Calculated properties

## Cd2HgSTe2 (Imm2)
PET-MAD-S 1.6 (machine-learned potential) results
volume: 32 Å³ per atom

## SnTaS2Se2 (Pm, monoclinic), ultrathin sheet, layer number N = 1
DFT-PBEsol results
density of states within about 0.2 eV of the Fermi level: 0.419 states/eV per atom

## CaBi2 (Cmcm)
DFT-r2SCAN results
remark: doubtful
density of states within about 0.2 eV of the Fermi level: 0.370 states/eV per atom

## ordered Ga0.5Al0.5P (Pmc21, orthorhombic)
PBE+D3 results
remark: doubtful: it includes the strain energy of another functional's geometry
formation energy: -0.5 eV per atom

## LuGa3, (111) film, about 10 Å thick, with In for the outermost Ga
DFT-PBE results
remark: doubtful
density of states within about 0.2 eV of the Fermi level: 0.472 states/eV per atom

## thortveitite-type In2Ge2O7
DFT (LDA) results
density: 5.795 g/cm³
mean distance to the nearest neighbour: 1.811 Å
lattice constant a: 6.589 Å
lattice constant b: 8.783 Å
lattice constant c: 4.926 Å
β of the conventional cell: 101.8 °
expt.: a = 6.647, b = 8.773, c = 4.918 Å (300 K, X-ray diffraction, on the paper's own axes)

## ordered Ga0.5Al0.5N(11-20) surface (P3m1, trigonal), t_film = 4.8 Å
DFT (LDA) results
electron affinity: 4.2 eV

## ordered Sc0.5Al0.5N(10-10) surface (R-3m, rhombohedral), t_film = 3.5 Å
DFT-HSE06 results
ionization potential: 4.8 eV

## VMoB4 (Pmmm)
DFT-PBEsol results
lattice constant a: 3.023 Å
lattice constant b: 3.093 Å
lattice constant c: 5.242 Å

## tetragonal WSi2 (I4/mmm), (100) surface, 6.5 Å film
optB88-vdW results
work function: 4.9 eV
expt.: WSi2 (I4/mmm): work function 4.7 eV (300 K)

## α-NaFeO2-type BiKS2
DFT-r2SCAN results
lattice constant a: 4.128 Å
lattice constant c: 22.19 Å
density: 4.750 g/cm³
mean distance to the nearest neighbour: 2.939 Å
shortest distance between two atoms: 2.854 Å
expt.: a = 4.13, c = 22.095 Å (293 K, synchrotron powder diffraction)

## ordered InP0.6As0.4 (Imm2, orthorhombic)
PET-OMat-S (machine-learned potential) results
lowest optical phonon at the zone centre (negative if imaginary): 47.78 cm⁻¹